PBEsol predicts that c-HfO2 has a density of 10.88 g/cm³, a mean distance to the nearest neighbour of 2.185 Å, a lattice constant a of 5.047 Å and a mean distance from Hf to its 8 nearest neighbours of 2.185 Å. Experiment gives it a density of 10.3 g/cm³ (fluorite, high-temperature phase) and a = 5.12 Å (fluorite).
MACE-MPA-0 (machine-learned potential) predicts that CoCu [P-3m1] has an energy of formation of 0.1 eV/atom.
PBEsol gives Li2AgSb [F-43m] an energy of formation of -0.5 eV/atom.
PET-OMAD-S (machine-learned potential) gives MgCdSeS [I212121] (1 + 1 superlattice) a volume of 25 Å³/atom.
PET-OMAD-S (machine-learned potential) predicts that orthorhombic PdSi has a volume of 15 Å³/atom. Experimentally, PdSi (Pnma) has a volume of 14.51 Å³/atom (diffraction).
vdW-DF2 predicts that HfZrCo4 [F-43m] (1 + 1 superlattice) has an energy of formation of -0.3 eV/atom.
PBE gives Ba2F2IBr [P21/m] (2 + 2 superlattice) a mean distance from I to its 18 nearest neighbours of 3.978 Å and a mean distance from Br to its 18 nearest neighbours of 3.932 Å.
PBEsol gives HfZrTiSnO8 [P2] (1 + 1 superlattice) a mean distance from Ti to its 6 nearest neighbours of 1.973 Å and a mean distance from Sn to its 6 nearest neighbours of 2.070 Å.